Computed values

With PET-OMat-S (machine-learned potential), we obtain for tetragonal SrNiC in P4_2/mmc, No. 131 a volume of 18 Å³/atom.
In the lab, InPO4 (Cmcm) shows a volume of 11.75 Å³/atom (diffraction). With rSCAN, we obtain for cubic InPO4 in F-43m, No. 216 a volume of 22 Å³/atom.